| crystal | symmetry | theory | volume [Å³/atom] | measured |
|---|---|---|---|---|
| monoclinic Au2Pd6Zr | C2/m, no. 12 | DFT (PBEsol) | 16 | - |
| Au2Ag6Sb | Immm | r2SCAN meta-GGA | 18 | - |
| YInSe3 | P21/m | DFT (PBEsol) | 29 | - |
| rhombohedral TiP2S6 | R3, no. 146 | rVV10 | 23 | TiP2S6 (Fdd2): volume 24.13 Å³/atom (diffraction) |
| tetragonal Al2Pt5Y | I4/mmm, no. 139 | MACE-MPA-0 (machine-learned potential) | 16 | - |
| monoclinic NiIrZr | P2_1/m, no. 11 | r2SCAN meta-GGA | 16 | - |
| monoclinic ordered In0.2Al0.6Ga0.2P0.6As0.4 | Cm, no. 8 | r2SCAN meta-GGA | 22 | - |
| hexagonal Co6ScGe4Si2 | P6/mmm, no. 191 | r2SCAN meta-GGA | 12 | - |